Q: What does rev-vdW-DF2 give for monoclinic AlB₃N₄ in Pm (uniaxial [100] strain of +2%)?
A: The a-axis length is 4.561 Å, the unit cell dimension b is 2.626 Å, the cell length c is 5.224 Å, the crystallographic density Dx is 3.105 g/cm³, the mean NN distance is 1.549 Å and the shortest bond length from Al to its first coordination sphere is 1.825 Å.

Task: estimate the r2SCAN meta-GGA result for Ag2In in Cm.
Answer: cell volume per atom 19 Å3/atom

Q: What does r2SCAN meta-GGA give for NaLiNi4O6 in P-3m1?
A: The N(E) within ~0.4 eV of EF is 0.374 states/eV per atom, the electron spin polarization in an energy window around EF is 95.81 % and the largest local spin magnetic moment μ_spin is 1.323 μ_B.

Q: What does DFT (PBE) give for an atomically thin sheet of TaRe₂S₅Se (uniaxial strain of +1.2% in the sheet plane, transverse to the shortest primitive vector)?
A: The in-plane strain perpendicular to the loading direction is -0.397 %.

Task: estimate the DFT (PBE) result for trigonal Sc₂InN₃ in P3̄m1.
Answer: enthalpy of formation -1.1 eV per atom

Q: What does r2SCAN meta-GGA give for an atomically thin sheet of GST-124?
A: The computed lowest direct band-gap energy E_dir is 0.615 eV.

Q: What does PET-OMAD-S (machine-learned potential) give for KInBr2 in P-3m1?
A: The bulk modulus B is 18 GPa.

Task: estimate the PET-OMat-S (machine-learned potential) result for monoclinic Ru₄GeSi₃ in Pm.
Answer: enthalpy of formation -0.5 eV per atom

Q: What does revPBE give for monoclinic LaScSi₂O₇ in C2 (in the LaLuSi₂O₇ lattice)?
A: The computed electronic band gap is 4.5 eV.

Q: What does DFT (PBE) give for an atomically thin sheet of In₄Se₃S (remark: doubtful)?
A: The electron affinity (EA) is 4.5 eV.

Q: What does PET-MAD-S 1.6 (machine-learned potential) give for K2PbWF12 in Cmmm?
A: The cell volume per atom is 18 Å3/atom.

Q: What does r2SCAN meta-GGA give for tetragonal Y₃Si₆N₁₁ in P4bm (remark: doubtful)?
A: The average electron effective mass is 1.98 m_e.

Q: What does DFT (PBEsol) give for ZrTaGe2 in Pmm2?
A: The cell volume per atom is 18 Å3/atom.

Task: estimate the DFT (PBEsol) result for orthorhombic Sc₃AlN₄ in Imm2.
Answer: enthalpy of formation -1.7 eV per atom

Task: estimate the DFT (PBEsol) result for rhombohedral AgLiCl₂ in R3̄m (uniaxial [0001] strain of +1%).
Answer: a-axis length 3.709 Å, cell length c 18.66 Å, crystallographic density Dx 4.161 g/cm³, mean NN distance 2.611 Å, shortest bond length from Ag to its first coordination sphere 2.723 Å and distance from silver to the furthest atom in its first coordination sphere 2.723 Å

Task: estimate the PBE+D3(BJ) result for trigonal titanium disulphide in P3̄m1 (remark: without LO-TO splitting).
Answer: highest phonon wavenumber at q = 0 (without LO–TO splitting) 384 1/cm

Q: What does PET-OMAD-S+D3(BJ) (machine-learned potential) give for monoclinic GeHf₂N₄ in P2₁/m (remark: without LO-TO splitting)?
A: The highest phonon wavenumber at q = 0 (without LO–TO splitting) is 890 1/cm.

Task: estimate the r2SCAN meta-GGA result for cubic MoRu₂Al in Fm3̄m (in the TaRu₂Al lattice).
Answer: N(E) within ~0.2 eV of EF 0.994 states/eV per atom and average band velocity magnitude at EF 2.369 10⁵ m/s

Task: estimate the r2SCAN meta-GGA result for trigonal Na₂PtC₂ in P3̄m1.
Answer: computed electronic band gap 0.4 eV

Q: What does DFT (PBE) give for orthorhombic Sr₂InNbO₆ in Amm2?
A: The cell volume per atom is 14 Å3/atom.
As measured, Sr2InNbO6 (P21/c) has a volume of 13.35 Å³/atom (diffraction).

Task: estimate the EAM (force field) result for tetragonal Fe₅Co₄Ni in P4/mmm ((001)-plane biaxial strain: +0.5%).
Answer: strain energy 0.200 meV per atom and average in-plane stress (σxx + σyy)/2 (tensile > 0) 0.568 GPa

Task: estimate the PET-OMAD-S (machine-learned potential) result for orthorhombic WMo in Ama2.
Answer: cell volume per atom 16 Å3/atom

Q: What does MACE-MPA-0 (machine-learned potential) give for cubic MnCrGa₂ in Fm3̄m (applied [110]–[001] shear of +1.5%)?
A: The strain energy is 0.647 meV per atom and the τ_shear is 0.972 GPa.

Task: estimate the AM05 result for PtNiCuAl3 in P3m1 (on the lattice of CoNiCuAl3).
Answer: N(E) within ~0.2 eV of EF 0.225 states/eV per atom

Task: estimate the PBE+D3(BJ) result for hexagonal MoSeTe in P6̄m2.
Answer: bulk modulus B 52 GPa

Q: What does WC give for rhombohedral AuCrO₂ in R3̄m (remark: not the ground state)?
A: The largest local spin magnetic moment μ_spin is 2.695 μ_B.

Task: estimate the PET-OMAD-S (machine-learned potential) result for WPN3 in Amm2 (+1% biaxial strain in the (010) plane).
Answer: cell volume per atom 13 Å3/atom

Q: What does PW91 give for Fe3CoPt3Ni5 in Pmm2 (+3% biaxial strain in the (001) plane)?
A: The N(E) within ~0.4 eV of EF is 0.886 states/eV per atom, the electron spin polarization in an energy window around EF is -53.76 % and the largest local spin magnetic moment μ_spin is 2.998 μ_B.

Task: estimate the DFT (PBEsol) result for TaNb4N5 in P-6m2 (+2% uniaxial strain along [11-20], other dimensions held) (remark: doubtful).
Answer: N(E) within ~0.2 eV of EF 0.099 states/eV per atom

Q: What does revPBE give for HfZrAs4 in Pmn21 (+3% biaxial strain in the (100) plane)?
A: The N(E) within ~0.4 eV of EF is 0.179 states/eV per atom, the strain energy is 21.28 meV per atom and the average in-plane stress (σxx + σyy)/2 (tensile > 0) is 5.510 GPa.

Q: What does SevenNet-0 (machine-learned potential) give for tetragonal Ti₂Mo₂Co₅Ni in P4/mmm?
A: The enthalpy of formation is -0.1 eV per atom.

Q: What does PBEsol+SOC give for rhombohedral PbSiGe₂ in R3m (remark: doubtful: it includes the strain energy of another functional's geometry)?
A: The enthalpy of formation is 0.3 eV per atom.